Computed values

When neutral Rh on the Zr site (Rh_Zr) in MgZrRhNi in F-43m (32-atom simulation cell) is calculated with HSEsol, the density of states within about 0.4 eV of the Fermi level is 0.488 states/eV per atom. When a neutral Ni vacancy defect (Vac_Ni) (site 1 of 4) in Fe4PdNi7 in P-1 (24-atom simulation cell) is calculated with PBEsol, the density of states within about 0.4 eV of the Fermi level is 1.032 states/eV per atom, the spin polarisation near the Fermi level is -52.87 %, the net spin moment of the cell is 30.25 μB and the largest spin moment on one atom is 2.771 μB. When Ge substituting for C (next to 4 Si) in Ta2TiSi2C5 in P3m1 (1 in 15) is calculated with PBEsol, the density of states within about 0.4 eV of the Fermi level is 0.316 states/eV per atom. We ran PBEsol on O substituting for N (next to 6 Ti) in HfTi2N3 in P4/nmm (1 in 24) and found that its density of states within about 0.4 eV of the Fermi level is 0.387 states/eV per atom. We ran optB88-vdW on a neutral Cu vacancy in IrCu2Al9 in P4/mmm (48-atom cell) and found that its density of states within about 0.4 eV of the Fermi level is 0.326 states/eV per atom. When MgIn2CuAl3Ge2 in Amm2 is calculated with HSE06, the density of states within about 0.4 eV of the Fermi level is 0.305 states/eV per atom and the energy of mixing from Mg3CuAl3Ge2 and In3CuAl3Ge2 in the P-62m structure is 14.02 meV/atom. We ran r2SCAN+SOC on Sb at the Ge position (Sb_Ge) in BaAuAl2Ge in I4mm (substitution level 1/5) and found that its density of states within about 0.4 eV of the Fermi level is 0.298 states/eV per atom. We ran PBEsol on RuRhNi2Al4 in P4/mmm and found that its density of states within about 0.4 eV of the Fermi level is 0.444 states/eV per atom. We ran HSEsol on Cd at the Ga position (Cd_Ga) (site 7 of 7) in Ti5Ga11 in P4mm (9.09% Cd substitution) and found that its density of states within about 0.4 eV of the Fermi level is 0.298 states/eV per atom. We ran PBEsol+SOC on MnRu2Sb in Fm-3m and found that its density of states within about 0.4 eV of the Fermi level is 0.579 states/eV per atom, its largest spin moment on one atom is 3.459 μB and its largest orbital moment on one atom, in size is 0.035 μB. As measured, it has an ordered moment of 4.4 μB (for Mn, neutron diffraction). We ran LDA on Hf at the Mo position (Hf_Mo) (site 2 of 2) in ordered W0.2Mo0.8Rh in P4/mmm (25% Hf substitution) and found that its density of states within about 0.4 eV of the Fermi level is 0.713 states/eV per atom. When Zr2Nb2CN in P4mm is calculated with r²SCAN, the density of states within about 0.4 eV of the Fermi level is 0.657 states/eV per atom. When neutral Sn on the In site (Sn_In) (site 1 of 3) in Sr2Ag3In4Sn in P-4m2 (30-atom simulation cell) is calculated with r²SCAN, the density of states within about 0.4 eV of the Fermi level is 0.368 states/eV per atom. We ran mBEEF on Sb substituting for S (next to 3 Re) in TaRe3S4Te4 in R3m (1 in 16) and found that its density of states within about 0.4 eV of the Fermi level is 0.381 states/eV per atom. We ran HSE06 on ordered Si0.5Ge0.125Sn0.375 in Cmm2 and found that its density of states within about 0.4 eV of the Fermi level is 0.020 states/eV per atom. We ran PBEsol on Fe8Al in I4/mmm and found that its density of states within about 0.4 eV of the Fermi level is 1.005 states/eV per atom, its spin polarisation near the Fermi level is 25.37 % and its largest spin moment on one atom is 2.139 μB.